Computed values

Q: What does SevenNet-l3i5 (machine-learned potential) give for SrC2N2O2 (No. 15)?
A: The arithmetic mean of the Voigt and Reuss shear moduli is 14.95 GPa, the Young's modulus E in the Hill approximation is 38.57 GPa, the ν_VRH is 0.290, the isotropic aggregate V_P is 4.374 km s⁻¹, the transverse acoustic velocity v_T in polycrystalline form is 2.378 km s⁻¹ and the Debye temperature derived from elastic moduli is 317.4 K.

Q: What does PET-OMat-S (machine-learned potential) give for PbGe (No. 216)?
A: The arithmetic mean of the Voigt and Reuss shear moduli is 22.12 GPa, the Young's modulus E in the Hill approximation is 54.05 GPa, the c11 is 54.80 GPa, the c12 is 21.16 GPa and the c44 is 26.57 GPa.

Q: What does DFT-PBE give for ordered InGa0.5Al0.5S3 (No. 146)?
A: The arithmetic mean of the Voigt and Reuss shear moduli is 29.57 GPa, the Young's modulus E in the Hill approximation is 78.86 GPa, the c11 is 131.7 GPa, the c12 is 67.85 GPa and the c13 is 46.13 GPa.

Q: What does rev-vdW-DF2 give for boron monophosphide (No. 187)?
A: The arithmetic mean of the Voigt and Reuss shear moduli is 47.13 GPa, the Young's modulus E in the Hill approximation is 115.8 GPa, the c11 is 405.8 GPa, the c12 is 109.8 GPa and the c13 is -1.19 GPa.
As measured, BP (F-43m) has a shear modulus of 136 GPa and a Young's modulus of 362 GPa (polycrystal, nanoindentation).

Q: What does PET-OMAD-S (machine-learned potential) give for NaLiPdH4 (I-4m2)?
A: The arithmetic mean of the Voigt and Reuss shear moduli is 11.14 GPa, the Young's modulus E in the Hill approximation is 29.36 GPa, the c11 is 54.91 GPa, the c12 is 19.62 GPa, the c13 is 10.60 GPa and the c33 is 51.11 GPa.

Task: estimate the PET-OMat-S (machine-learned potential) result for CoNi7SiGe7 (Cm).
Answer: arithmetic mean of the Voigt and Reuss shear moduli 51.96 GPa, Young's modulus E in the Hill approximation 138.7 GPa, ν_VRH 0.335, isotropic aggregate V_P 5.179 km s⁻¹, transverse acoustic velocity v_T in polycrystalline form 2.581 km s⁻¹ and Debye temperature derived from elastic moduli 363.1 K

Task: estimate the MACE-MPA-0 (machine-learned potential) result for TiCo2Ag (No. 123).
Answer: arithmetic mean of the Voigt and Reuss shear moduli 75.33 GPa, Young's modulus E in the Hill approximation 197.2 GPa, c11 251.1 GPa, c12 89.75 GPa, c13 161.2 GPa and c33 237.7 GPa

Task: estimate the SevenNet-l3i5+D3(BJ) (machine-learned potential) result for MgSc2PbO6 (Imm2).
Answer: arithmetic mean of the Voigt and Reuss shear moduli 61.11 GPa, Young's modulus E in the Hill approximation 159.7 GPa, ν_VRH 0.306, isotropic aggregate V_P 6.222 km s⁻¹, transverse acoustic velocity v_T in polycrystalline form 3.287 km s⁻¹ and Debye temperature derived from elastic moduli 474.5 K